Calculated properties

[r2SCAN+D3(BJ)] HfSnS4 (P-3m1): lattice constant a = 3.639 Å, lattice constant c = 23.63 Å, density = 5.214 g/cm³, mean distance to the nearest neighbour = 2.551 Å
[DFT-r2SCAN] Ca2MnBiO6 (C2/m): lattice constant a = 9.550 Å, lattice constant b = 5.594 Å, lattice constant c = 5.628 Å, density = 5.869 g/cm³, mean distance to the nearest neighbour = 2.032 Å, β of the conventional cell = 124.1 °
[r2SCAN+D3(BJ)] C6H4N2Se (P21/c): lattice constant a = 7.630 Å, lattice constant c = 10.96 Å, density = 1.981 g/cm³, mean distance to the nearest neighbour = 1.197 Å, β of the conventional cell = 108.4 °, shortest distance from C to its first shell of neighbours = 1.081 Å
[DFT-PBEsol] Mn2IrNi3Ga2 (P-4m2): lattice constant a = 3.826 Å, lattice constant c = 6.650 Å, density = 10.54 g/cm³, mean distance to the nearest neighbour = 2.513 Å
[DFT-PBE] Ni11SbAs2 (Amm2): lattice constant a = 4.130 Å, lattice constant b = 18.31 Å, lattice constant c = 4.363 Å
[DFT-HSE06] InAl3As3P (Amm2): lattice constant a = 4.048 Å, lattice constant b = 8.102 Å, lattice constant c = 11.46 Å, density = 3.991 g/cm³, mean distance to the nearest neighbour = 2.458 Å, shortest distance from In to its first shell of neighbours = 2.565 Å
[DFT-HSE06] TiGa2F8 (C2/m): lattice constant a = 8.428 Å, lattice constant b = 6.896 Å, lattice constant c = 5.178 Å, density = 3.746 g/cm³, mean distance to the nearest neighbour = 1.871 Å, β of the conventional cell = 91.52 °
[DFT-PBEsol] Fe3As (P63/mmc), FM configuration: lattice constant a = 5.017 Å, lattice constant c = 4.224 Å, density = 8.746 g/cm³, mean distance to the nearest neighbour = 2.490 Å
[DFT-PBEsol] Ru2Ir9Co (P4/mmm), -2.4% biaxial strain in the (001) plane: lattice constant a = 3.704 Å, lattice constant c = 11.60 Å, density = 20.77 g/cm³, mean distance to the nearest neighbour = 2.619 Å, shortest distance from Co to its first shell of neighbours = 2.619 Å, longest distance from Co to its first shell of neighbours = 2.659 Å
[DFT-PBEsol] Ag4Tl4S6TeSe (P1), uniaxial strain ε = +1.2% along [001]: lattice constant a = 7.219 Å, lattice constant b = 7.252 Å, lattice constant c = 8.521 Å, density = 6.482 g/cm³, mean distance to the nearest neighbour = 2.534 Å, shortest distance from Se to its first shell of neighbours = 2.627 Å
[DFT-r2SCAN] TaRh2 (Cmmm): lattice constant a = 3.917 Å, lattice constant b = 12.01 Å, lattice constant c = 3.813 Å, density = 14.32 g/cm³, mean distance to the nearest neighbour = 2.691 Å
[DFT-r2SCAN] TiTcPtAl (F-43m): lattice constant a = 6.131 Å, density = 10.60 g/cm³, mean distance to the nearest neighbour = 2.655 Å
[DFT-r2SCAN] Ti4W5 (I4/mmm): lattice constant a = 9.582 Å, lattice constant c = 3.162 Å, density = 12.71 g/cm³, mean distance to the nearest neighbour = 2.714 Å, shortest distance from W to its first shell of neighbours = 2.705 Å, longest distance from W to its first shell of neighbours = 3.162 Å
[DFT-PBEsol] Fe3Al2 (Fdd2), -2.4% biaxial strain in the (010) plane: lattice constant a = 8.351 Å, lattice constant b = 12.47 Å, lattice constant c = 4.494 Å, density = 6.287 g/cm³, mean distance to the nearest neighbour = 2.425 Å, shortest distance from Al to its first shell of neighbours = 2.431 Å
[DFT-r2SCAN] SrHgF4 (Cmcm): lattice constant a = 4.159 Å, lattice constant b = 17.53 Å, lattice constant c = 6.017 Å, density = 5.513 g/cm³, mean distance to the nearest neighbour = 2.334 Å
[DFT-r2SCAN] CePtPO (P4/nmm), 8 GPa: lattice constant a = 3.877 Å, lattice constant c = 8.113 Å, density = 10.41 g/cm³, mean distance to the nearest neighbour = 2.374 Å, shortest distance from P to its first shell of neighbours = 2.439 Å, longest distance from P to its first shell of neighbours = 2.439 Å
[DFT-r2SCAN] TiAu4 (I4/m), biaxial ε∥ = +2%, (001) plane: lattice constant a = 6.664 Å, lattice constant c = 3.846 Å, density = 16.25 g/cm³, mean distance to the nearest neighbour = 2.798 Å, shortest distance from Au to its first shell of neighbours = 2.791 Å, longest distance from Au to its first shell of neighbours = 3.100 Å [lab value: unstrained TiAu4 (D1a, I4/m): a = 6.46, c = 3.975 Å]
[DFT-r2SCAN] In8As7Sb (P-4m2), biaxial ε∥ = +1.2%, (001) plane: lattice constant a = 8.834 Å, lattice constant c = 6.070 Å, density = 5.486 g/cm³, mean distance to the nearest neighbour = 2.664 Å, shortest distance from As to its first shell of neighbours = 2.651 Å, longest distance from As to its first shell of neighbours = 2.681 Å
[DFT-r2SCAN] Hf6WSi (Pm-3): lattice constant a = 5.415 Å, density = 13.42 g/cm³, mean distance to the nearest neighbour = 2.774 Å
[DFT-HSE06] spinel Ni2GeO4, 2.5 GPa: lattice constant a = 8.196 Å, density = 6.129 g/cm³, mean distance to the nearest neighbour = 1.850 Å, shortest distance from Ni to its first shell of neighbours = 2.052 Å, longest distance from Ni to its first shell of neighbours = 2.052 Å, change in volume = -1.174 % [lab value: Ni2GeO4 (Fd-3m) at ambient pressure: a = 8.216 Å (8 K, synchrotron powder XRD)]
[DFT-HSE06] NaLi3H4Se4 (P2): lattice constant a = 6.029 Å, lattice constant b = 5.962 Å, lattice constant c = 6.690 Å, density = 2.519 g/cm³, mean distance to the nearest neighbour = 1.878 Å, β of the conventional cell = 94.43 °
[DFT-PBEsol] Pb5SnS5Te (P3m1): lattice constant a = 4.109 Å, lattice constant c = 22.25 Å, density = 7.365 g/cm³, mean distance to the nearest neighbour = 2.911 Å
[DFT-r2SCAN] B19 TiAu martensite, uniaxial strain ε = -1.5% along [010]: lattice constant a = 4.617 Å, lattice constant b = 2.939 Å, lattice constant c = 4.959 Å, density = 12.08 g/cm³, mean distance to the nearest neighbour = 2.831 Å, shortest distance from Au to its first shell of neighbours = 2.831 Å [lab value: TiAu (Pmma): a = 4.6, b = 2.93, c = 4.85 Å (powder, X-ray diffraction, on the paper's own axes)]
[DFT-r2SCAN] MgNi2Te3 (P6322), biaxial ε∥ = +1.6%, (0001) plane: lattice constant a = 7.215 Å, lattice constant c = 5.634 Å, density = 6.858 g/cm³, mean distance to the nearest neighbour = 2.739 Å, shortest distance from Te to its first shell of neighbours = 2.700 Å, longest distance from Te to its first shell of neighbours = 2.832 Å